{"compound": "MgTaN2", "space_group": "I4_1/amd, tetragonal", "method": "PET-OMat-S (machine-learned potential)", "lowest zone-center optical phonon frequency (negative if imaginary) [1/cm]": 111.4}
{"compound": "NaRbK2OI2", "space_group": "I4mm", "method": "DFT-PBEsol", "ΔHf [eV/atom]": -1.38}
{"compound": "ordered NaSbS0.5TeSe0.5", "space_group": "P1, triclinic", "method": "optB86b-vdW", "average electron effective mass [m₀]": 0.18}
{"compound": "NaAgTl2S2Se2", "space_group": "C2, monoclinic", "method": "PET-OMAD-S (machine-learned potential)", "ΔHf [eV/atom]": -0.33}
{"compound": "CdHg2ZnTe4", "space_group": "I-4", "method": "rev-vdW-DF2", "ΔHf [eV/atom]": -0.24}
{"compound": "AsSCl", "space_group": "P6_3mc, hexagonal", "method": "r²SCAN+D3(BJ)", "average electron effective mass [m₀]": 0.51}
{"compound": "Cd4SSe2Te", "space_group": "P-4m2", "method": "HISS+SOC", "V/N [Å³ per atom]": 29.0}
{"compound": "HfTe2", "space_group": "P6_3mc, hexagonal", "system": "at a pressure of 3 GPa", "method": "HSE06+D3(BJ)", "V/N [Å³ per atom]": 26.7}
{"compound": "TaVC2", "space_group": "Pmmn", "method": "MACE-MPA-0 (machine-learned potential)", "lowest zone-center optical phonon frequency (negative if imaginary) [1/cm]": 103.6}
{"compound": "SrMgAu2Si2", "space_group": "P-3m1, trigonal", "method": "HSEsol", "V/N [Å³ per atom]": 19.7}
{"compound": "Li2ScGaSe4", "space_group": "I-4, tetragonal", "method": "r²SCAN+D3(BJ)-ATM", "computed energy gap [eV]": 2.55}
{"compound": "YScAu", "space_group": "I4mm, tetragonal", "method": "HSEsol", "compression modulus [GPa]": 75}
{"compound": "V3Nb3Pt2", "space_group": "Pmm2, orthorhombic", "method": "DFT-PBEsol", "remark": "without LO-TO splitting", "highest-frequency Γ mode without LO–TO splitting [1/cm]": 308}
{"compound": "TePI", "space_group": "P3m1, trigonal", "system": "with the lattice vectors of TeAsI", "method": "DD-RSH-CAM", "computed energy gap [eV]": 1.09}
{"compound": "MnGa2Se4", "space_group": "I-42m, tetragonal", "method": "DFT-r2SCAN", "ΔHf [eV/atom]": -0.78}
{"compound": "ReFePt", "space_group": "P3m1, trigonal", "method": "PET-OMat-S (machine-learned potential)", "remark": "not the ground state", "compression modulus [GPa]": 137}
{"compound": "BaHgSe2", "space_group": "Amm2, orthorhombic", "system": "uniaxial [100] strain of +2%, laterally clamped", "method": "r²SCAN+D3(BJ)+SOC", "E(ε) − E(0) [meV/atom]": 2.515, "uniaxial stress σ (positive in tension) [GPa]": 1.280}
{"compound": "ZrPtPdZn", "space_group": "Imm2, orthorhombic", "system": "with the lattice vectors of ZrPtNiZn", "method": "HSEsol", "computed energy gap [eV]": 0.00}
{"compound": "Mg2CuAgAl2", "space_group": "C2/m, monoclinic", "method": "HISS", "V/N [Å³ per atom]": 17.1}
{"compound": "Y2In", "space_group": "P6_3/mmc, hexagonal", "method": "PET-OMat-S (machine-learned potential)", "V/N [Å³ per atom]": 28.4, "measured": "volume = 28.26 Å³/atom (diffraction)"}
{"compound": "Nb3Ru4Cu", "space_group": "I4/mmm, tetragonal", "system": "under biaxial strain of -3.6% in the (001) plane", "method": "DFT-r2SCAN", "lowest zone-center optical phonon frequency (negative if imaginary) [1/cm]": 120.7}
{"compound": "Cs3SbS3", "space_group": "R3m, rhombohedral", "method": "B1WC", "computed energy gap [eV]": 3.46}
{"compound": "CaAl4", "space_group": "I4/mmm, tetragonal", "method": "DFT-r2SCAN", "resistivity ρ at 300 K [uOhm cm]": 22.8}
{"compound": "HgBe3S2Se2", "space_group": "Pmm2", "system": "+1.6% biaxial strain in the (001) plane, other dimensions held", "method": "MACE-MPA-0 (machine-learned potential)", "E(ε) − E(0) [meV/atom]": 4.461, "average of the two in-plane principal stresses (tension taken as positive) [GPa]": 2.323}
{"compound": "Pb2CdSnS4", "space_group": "R3m", "method": "PBE0+SOC", "remark": "doubtful: the cells may differ in a second way, such as a distortion that only some of them made, so their differences needn't come from the stated change", "computed Eg (direct) [eV]": 1.427}
{"compound": "RbAgS", "space_group": "P6_3/mmc, hexagonal", "method": "PET-OMat-S+D3(BJ) (machine-learned potential)", "second-order elastic constant C44 [GPa]": 16.13, "νH": 0.259, "polycrystalline P-wave velocity [km s⁻¹]": 3.589, "aggregate shear-wave velocity VS [km s⁻¹]": 2.047, "θD^el [K]": 227.3}
{"compound": "InAsO4", "space_group": "I4_1/a, tetragonal", "method": "SevenNet-l3i5 (machine-learned potential)", "lowest zone-center optical phonon frequency (negative if imaginary) [1/cm]": 98.67}
{"compound": "In7PAs5Sb", "space_group": "R3m, rhombohedral", "method": "DFT-PBEsol", "compression modulus [GPa]": 54}
{"compound": "Ti2AlSn", "space_group": "I-4m2, tetragonal", "method": "PET-OMat-S (machine-learned potential)", "second-order elastic constant C44 [GPa]": 56.40, "νH": 0.267, "polycrystalline P-wave velocity [km s⁻¹]": 5.819, "aggregate shear-wave velocity VS [km s⁻¹]": 3.279, "θD^el [K]": 415.4}
{"compound": "Cu2SnTe3", "space_group": "Imm2, orthorhombic", "method": "DFT-r2SCAN", "lowest zone-center optical phonon frequency (negative if imaginary) [1/cm]": 47.75, "average lattice thermal conductivity at 300 K [W/mK]": 7.607, "average κL at 300 K (isotopically pure) [W/mK]": 7.759, "measured": "Cu2SnTe3 (phase not stated): thermal conductivity = 0.144 W/(cm K) (300 K, with excess Sn)"}
{"compound": "Z-phase TaCrN", "space_group": "P4/nmm", "system": "-0.75% biaxial strain in the (001) plane", "method": "rMGGAC", "density of states within about 0.2 eV of the Fermi energy [states/eV per atom]": 0.339}
{"compound": "ZrTiTe6", "space_group": "Pm", "method": "LDA (VWN)", "density of states within about 0.4 eV of the Fermi energy [states/eV per atom]": 0.345}